First-principles data

Crystal	Space group	Theory	Remark	Calculated band gap [eV]	observed
hexagonal ThIrSb	P63mc	HSE06	-	0.0	-
hexagonal TaHS2	P63/mmc	rev-vdW-DF2	-	1.9	-
trigonal K2GeTeO6	P-31c	HSE06+D3	-	5.1	-
PbBrCl	R-3m	r2SCAN	-	3.3	-
monoclinic TlNbOBr4	C2	HSE06	-	1.7	-
LiAgO	P-6m2	r2SCAN	-	0.1	-
rhombohedral LiBiTe2	R-3m	HSE06	-	1.6	-
hexagonal BaAuSb	P63/mmc	HSE06	-	0.0	-
monoclinic In2O2(C4O4)	C2/m	HSE06	-	3.1	-
orthorhombic Li4FeAs2	Pma2	HSE06	-	1.5	-
KNaSiF6	F-43m	HSE06	-	9.8	-
rhombohedral YBiI6	R3	r2SCAN	-	3.3	-
orthorhombic Pb2DyTaO6	Imm2	HSE06	4f levels left out	1.3	-
trigonal Sn3SeS2	P31	HSE06	-	0.4	-
trigonal CsInSiF6	P3m1	HSE06	-	5.3	-
SiS2	P42/nmc	HSE06	-	2.6	-
Zr2AsN	R-3m	r2SCAN	-	0.0	-
BaGaSbO	P63mc	HSE06	-	1.6	-
triclinic Ba2SrNbO5(OH)	P1	HSE06	-	5.1	-
NiAs-type baria	P63/mmc	HSE06	-	3.8	BaO (NaCl structure, Fm-3m): band gap 3.98 eV (2 K, direct, at X)
rhombohedral K2Nb4O11	R3c	HSE06	-	4.0	-
hexagonal Cs3PtAu2	P63/mmc	r2SCAN+rVV10	-	0.0	-
tetragonal LiRhSn4	I4/mcm	r2SCAN	-	0.0	-
hexagonal RhSeCl	P63mc	GW (G0W0 from r2SCAN)	-	2.2	band gap 1.4 eV (powder, 295 K, transmission EELS onset)
tetragonal Tl2PbSiTe4	I-42m	HSE06	-	1.1	-
orthorhombic HoScO3 (holmium scandium oxide)	Pnma	HSE06	4f levels left out	6.4	HoScO3 (Pnma): band gap 5.95 eV (film, ellipsometry)
Y2Te5O13	P-1	G0W0 with spin-orbit coupling	-	4.8	-
KCrSnS4	Pm	HSE06	-	2.0	-
trigonal Cs3PtC2	P-31m	PBEsol	-	0.0	-
trigonal NaBiZn2Te4	P-3m1	r2SCAN+rVV10	-	1.4	-
AuCN	P6mm	HSE06	-	1.8	-
triclinic CsPO2Se	P-1	HSE06	-	4.6	-